Computed values

Compound; Symmetry; System; Theory; Remark; Result; lab value
Zr₃Cu; P4/mmm; -; HISS; -; lowest optical phonon at the zone centre (negative if imaginary) 104.8 cm⁻¹; -
Ti₂Sn₃S₇Se₃; P3m1; -; rVV10; -; "lattice constant a 3.679 Å; lattice constant c 29.54 Å; density 4.380 g/cm³; mean distance to the nearest neighbour 2.581 Å; shortest distance from S to its first shell of neighbours 2.466 Å; longest distance from S to its first shell of neighbours 2.610 Å"; -
ZrSnSSe₃; P3m1; at p = 1.5 GPa; HSE06+D3; without LO-TO splitting; top optical phonon 323 cm⁻¹; -
4H hexagonal metallic silver; -; uniaxial [112̄0] strain of -1.2%; WC; -; "density of states within about 0.2 eV of the Fermi level 0.279 states/eV per atom; mean Fermi velocity 13.47 10⁵ m/s"; -
Hf₂FeCu; Fm3̄m; -; AM05; -; "density of states within about 0.2 eV of the Fermi level 0.740 states/eV per atom; mean Fermi velocity 3.328 10⁵ m/s; spin polarisation near the Fermi level 12.57 %; largest spin moment on one atom 0.417 μB"; -
Ca₂MgSe₃; Immm; -; LAK; -; "onset of strong absorption (10 per μm) 4.154 eV; reflectance at 589 nm 16.92 %; refractive index at 589 nm 2.397; extinction coefficient at 589 nm 0.000; refractive index at 193 nm 2.612; extinction coefficient at 193 nm 1.800"; -
ordered Ta₀.₅Nb₀.₅As₀.₅P₀.₅; Pc; -; HISS; -; volume 16.3 Å³ per atom; -
SrIrF₆; R3̄; -; PBEsol; -; bulk modulus 4 GPa; -
TiWN₂; Pmmn; -; WC; -; density of states within about 0.2 eV of the Fermi level 0.191 states/eV per atom; -
BeZn₄S₅; I4̄m2; -; PET-OMAD-S+D3(BJ) (machine-learned potential); -; "shear modulus (Hill average) 38.46 GPa; Young's modulus (Hill average) 100.3 GPa; elastic constant C11 144.5 GPa; elastic constant C12 38.88 GPa; elastic constant C13 69.51 GPa; elastic constant C33 120.3 GPa"; -
MnFe2Si; Fm-3m; +3.6% shear strain between [110] and [001]; LDA; -; net moment 0.75 μB per atom; unstrained MnFe2Si (Fm-3m): saturation moment per atom = 0.525 μB (magnetization)
Ca2CN2O; R-3m; -; PBEsol; -; mean electron mass 0.77 electron masses; -
La4Mg3Ga; R-3m; at 3 GPa; HISS; -; theoretical band gap 0.00 eV; -
ordered Mg₀.₂₅Cd₀.₅Zn₀.₂₅Te; R3m; -; LDA; -; energy of formation -0.48 eV per atom; -
Cd4Pt2InAl; P-6m2; -; PBEsol; -; energy of formation -0.35 eV per atom; -
BaPbBiTaO6; Cm; -; r2SCAN; -; hole mass (harmonic mean over directions) 0.544 m_e; -